DFT results

Task: estimate the DFT (r2SCAN) result for orthorhombic PtNi in No. 59.
Answer: total magnetic moment per atom 0.62 Bohr magnetons per atom
Experimentally, Ni0.5Pt0.5 (alloy, Fm-3m) has a saturation moment per atom of 0.22 μB (average moment per atom).

Task: estimate the r2SCAN-L result for tetragonal BaCu₂Sn₂ in No. 129 (remark: doubtful: it includes the strain energy of another functional's geometry).
Answer: formation energy -0.34 eV atom⁻¹

Q: What does SCAN+rVV10 give for tetragonal Sr₂PtH₄ in No. 139?
A: The orientationally averaged effective hole mass (harmonic average) is 0.460 m_0.

Q: What does DFT (PBEsol) give for cubic ZrRuCo₄ in No. 216 (+2% biaxial strain in the (001) plane)?
A: The D(E) averaged from about 0.2 eV below to about 0.2 eV above EF is 1.135 states/eV per atom, the spin polarization P close to the Fermi level is -58.93 %, the maximum site-projected spin moment is 1.464 Bohr magnetons and the average in-plane stress (tensile positive) is 6.216 GPa.

Task: estimate the DFT (PBEsol) result for tetragonal ordered HfIrCoGa₀.₅Al₀.₅ in No. 115.
Answer: D(E) averaged from about 0.2 eV below to about 0.2 eV above EF 0.379 states/eV per atom, spin polarization P close to the Fermi level 48.63 % and maximum site-projected spin moment 0.903 Bohr magnetons

Q: What does MS0 give for CoCuO4 in I41md (at 8 GPa)?
A: The D(E) averaged from about 0.4 eV below to about 0.4 eV above EF is 0.447 states/eV per atom and the spin polarization P close to the Fermi level is -41.12 %.

Q: What does MACE-MPA-0 (machine-learned potential) give for rhombohedral Ir₃InB in No. 166?
A: The compression modulus is 187 GPa.

Q: What does DFT (PBEsol) give for tetragonal ScZrTaO₆ in No. 102?
A: The orientationally averaged effective hole mass (harmonic average) is 2.034 m_0.

Q: What does r2SCAN+D4 give for CH7N7O4 in Pc (+3.6% biaxial strain in the (001) plane, other dimensions held) (remark: doubtful)?
A: The conduction-band effective mass is 7.41 m_0.

Q: What does hybrid DFT (HSE06) give for 6H hexagonal perovskite Ba₃SrTa₂O₉ (+2.4% biaxial strain in the (0001) plane, other dimensions held)?
A: The avg. NN distance rNN is 2.158 Å, the shortest Ta–neighbor distance in the first coordination shell is 1.905 Å and the longest Ta–X distance (X = first-shell neighbor) is 2.145 Å.

Q: What does WC give for RhSn in Pm-3m?
A: The D(E) averaged from about 0.2 eV below to about 0.2 eV above EF is 0.886 states/eV per atom and the Fermi velocity averaged over the Fermi surface is 4.242 10⁵ m/s.

Task: estimate the DFT (PBEsol) result for tetragonal BaTiO₃ (+5.4% shear strain between [100] and [001]).
Answer: median of the energy distribution of optical transitions 6.426 eV, strain energy 11.71 meV atom⁻¹ and τ_shear 5.816 GPa

Q: What does DFT (r2SCAN) give for monoclinic In₅N₃As₂ in No. 5?
A: The calculated energy band gap is 0.00 eV.

Q: What does hybrid DFT (HSE06) give for In5B2P5As2 in Imm2?
A: The calculated direct band gap is 0.581 eV.

Q: What does PET-OMat-S (machine-learned potential) give for monoclinic Ir₃Co₄Ag in No. 8?
A: The lowest q = 0 optical phonon frequency ν_opt (minus sign if imaginary) is 74.14 1/cm.

Task: estimate the hybrid DFT (HSE06) result for Pb2CdSn2S5 in R-3m (+0.5% biaxial strain in the (0001) plane).
Answer: cell volume per atom 24.5 Å³/atom